DFT results

orthorhombic HfTaIr (Pmmn)
functional: r2SCAN
unscreened free-carrier plasma energy ħω_p: 4.36 eV
minimum unscreened ħω_p over polarizations: 2.86 eV
lowest volume plasmon energy Ep: 15.11 eV
plasmonic figure of merit −ε′/ε″ at 633 nm: 0.08
αs (opaque sample): 39 %
daylight transmittance of a 10 nm film: 24 %

Nb7B4C4 (Immm)
functional: r2SCAN
ωp: 3.74 eV
√⟨v_F²⟩: 5.48 ×10⁵ m/s
electrical resistivity times electron MFP: 20.5 ×10⁻¹⁶ Ω m²
smallest intraband plasma frequency: 1.89 eV
highest plasma frequency ωp in any direction: 4.51 eV
electrical resistivity times electron mean free path (ρ·λ) for transport along the best axis: 14.2 ×10⁻¹⁶ Ω m²

Cs2PbAt2Cl2 (I4/mmm)
functional: r2SCAN+rVV10
electron effective mass for density of states calculations: 0.78 m₀
effective DOS Nc (T = 300 K): 1.7e+19 cm^-3
ΔE to next CB: 0.00 eV
valence-band hole effective mass: 0.88 m₀
valence band DOS mass: 1.7 m₀
NV (300 K): 5.6e+19 cm^-3

monoclinic Tl2InP2S7 (C2/m)
functional: r2SCAN+rVV10
average electron effective mass: 0.96 m₀

LaPd4Cu2Al (R-3m)
functional: r2SCAN
number of 5d electrons per lanthanum atom in filled states: 2.0
mean energy of the filled lanthanum 5d states measured from the Fermi level: -2.57 eV
number of 4f electrons per lanthanum atom in filled states: 0.2
mean energy of the filled lanthanum 4f states measured from the Fermi level: -2.30 eV
number of 4d electrons per palladium atom in filled states: 9.4
mean energy of the filled palladium 4d states measured from the Fermi level: -3.43 eV

rhombohedral Ti6WIn (R-3m)
functional: r2SCAN
d ln M/d ln V: 1.04
bulk modulus: 115 GPa

orthorhombic Ba2LaMnTe5 (Cmc2_1)
functional: r2SCAN+rVV10
B/G: 1.99
longitudinal wave velocity: 3.11 km/s
transverse elastic wave velocity vt: 1.70 km/s
average sound speed v_avg: 1.90 km/s
Debye temperature θD: 171 K
lower limit of lattice thermal conductivity: 0.33 W/m-K

monoclinic Sc6GaAs2Se3 (C2/m)
functional: r2SCAN
number of 3d electrons per scandium atom in filled states: 1.8
mean energy of the filled scandium 3d states measured from the Fermi level: -2.87 eV
number of 4s electrons per gallium atom in filled states: 1.3
mean energy of the filled gallium 4s states measured from the Fermi level: -6.26 eV
number of 4p electrons per gallium atom in filled states: 2.7
mean energy of the filled gallium 4p states measured from the Fermi level: -1.45 eV

cubic U3Pt3Sb4 (I-43d)
functional: r2SCAN
average volume per atom: 23.4 Å³ per atom

X2-Lu2SiO5 (C2/c)
functional: r2SCAN
number of 5d electrons per lutetium atom in filled states: 1.2
centre of gravity of the occupied Lu 5d states with respect to the top of the valence band: -2.80 eV
number of 4f electrons per lutetium atom in filled states: 14
centre of gravity of the occupied Lu 4f states with respect to the top of the valence band: -1.65 eV
number of 3p electrons per silicon atom in filled states: 0.9
centre of gravity of the occupied Si 3p states with respect to the top of the valence band: -4.22 eV

trigonal LaYPd2Ga2 (P-3m1)
functional: r2SCAN
CIELAB lightness: 74
CIELAB a*: 4
CIE 1976 b* coordinate: 11
metric chroma C*ab: 11

monoclinic Sr3Au2Sn7 (P2/m)
functional: r2SCAN
λ at the reflectance dip: 400 nm
minimum reflectance of the dip: 53 %

orthorhombic YNi5Sn2 (Immm)
functional: r2SCAN
Bader partial charge averaged over Y sites: 1.71 e
Bader partial charge averaged over Ni sites: -0.40 e
Bader partial charge averaged over Sn sites: 0.15 e

LaCu3In2 (Cmmm)
functional: r2SCAN
Fermi-level DOS projected onto La 5d orbitals (per eV per La atom): 0.78
Fermi-level DOS projected onto La 4f orbitals (per eV per La atom): 0.093
Fermi-level DOS projected onto Cu 3d orbitals (per eV per Cu atom): 0.10
Fermi-level DOS projected onto In 5s orbitals (per eV per In atom): 0.032
Fermi-level DOS projected onto In 5p orbitals (per eV per In atom): 0.47

orthorhombic Mg2Zr (Cmcm)
functional: r2SCAN
average volume per atom: 22.5 Å³ per atom

monoclinic Gd(OH)Se (P2_1/m)
functional: r2SCAN
average volume per atom: 17.4 Å³ per atom

Y3Ru2Si4 (C2/m)
functional: r2SCAN
number of 4d electrons per yttrium atom in filled states: 2.1
mean energy of the filled yttrium 4d states measured from the Fermi level: -2.53 eV
number of 4d electrons per ruthenium atom in filled states: 7.5
mean energy of the filled ruthenium 4d states measured from the Fermi level: -2.67 eV
number of 3p electrons per silicon atom in filled states: 2.8
mean energy of the filled silicon 3p states measured from the Fermi level: -3.18 eV

tetragonal CaZnPF (P4/nmm)
functional: r2SCAN
band-gap shift per unit pressure: 3.3 meV/GPa
calculated bandgap volume deformation potential αV: -0.24 eV
calculated hydrostatic deformation potential of the lowest direct gap (dE/d ln V): -0.24 eV
bulk modulus: 70.7 GPa

monoclinic Li2Mg2US6 (C2/m)
functional: HSE06
calculated energy gap: 2.14 eV

cubic Co10GeB3 (Fm-3m)
functional: r2SCAN
nearest-neighbour Co–B distance: 2.04 angstrom
nearest-neighbour Co–Ge distance: 2.33 angstrom

rhombohedral Pb3Bi2Te2Se4 (R-3m)
functional: r2SCAN+rVV10
enthalpy of formation: -0.52 eV per atom

orthorhombic CsSnF3 (Pnma)
functional: r2SCAN
average volume per atom: 22.4 Å³ per atom
experiment: CsSnF3 (P21/c): volume = 22.72 Å³/atom (296 K, diffraction)

tetragonal Nb3P (I-4)
functional: r2SCAN
interband ε2 at 0.5 eV: 105
interband ε2 at 0.75 eV: 75
interband ε2 at 1 eV: 54
interband ε2 at 1.25 eV: 42
interband ε2 at 1.5 eV: 38
interband ε2 at 2 eV: 28

α-Cr2O3
functional: r2SCAN+U
absolute value of the nuclear quadrupole coupling constant of oxygen: 2.48 MHz
highest-frequency O NQR line: 0.725 MHz

trigonal TlRhMo2O8 (P-3m1)
functional: HSE06
calculated energy gap: 3.43 eV

monoclinic Y2Co2Zn3 (C2/m)
functional: r2SCAN
d ln M/d ln V: 1.44
bulk modulus: 88.4 GPa

orthorhombic Mg2PtZn (Cmcm)
functional: r2SCAN
Fermi-level DOS projected onto Pt 5d orbitals (per eV per Pt atom): 0.20
Fermi-level DOS projected onto Zn 3d orbitals (per eV per Zn atom): 0.008

orthorhombic NaNpO4 (Cmmm)
functional: r2SCAN shifted to the HSE06 gap + spin-orbit coupling
calculated blueshift of the absorption onset from the bandgap: 0.07 eV
optical absorption edge at 10 μm⁻¹ (direct transitions only): 2.97 eV
α_dir(589 nm): 0.00 per μm
limiting efficiency of a 0.5-micrometre-thick solar cell based on the direct absorption spectrum: 11.9 %

rhombohedral NaMo6Se8 (R-3)
functional: r2SCAN
nearest-neighbour Mo–Se distance: 2.52 angstrom
nearest-neighbour Na–Se distance: 2.80 angstrom

La6Ni2Ga (Immm)
functional: r2SCAN
nearest-neighbour La–Ni distance: 2.60 angstrom
nearest-neighbour Ni–Ga distance: 2.99 angstrom
nearest-neighbour La–Ga distance: 3.13 angstrom

hexagonal Sc6RhIn2 (P-62m)
functional: r2SCAN
second-order elastic constant C11: 118 GPa
second-order elastic constant C12: 54.2 GPa
second-order elastic constant C13: 52.5 GPa
second-order elastic constant C33: 108 GPa
second-order elastic constant C44: 45.9 GPa

orthorhombic C4H11ClSi (Pna2_1)
functional: r2SCAN+rVV10
centre of gravity of the occupied Cl 3p states with respect to the top of the valence band: -1.82 eV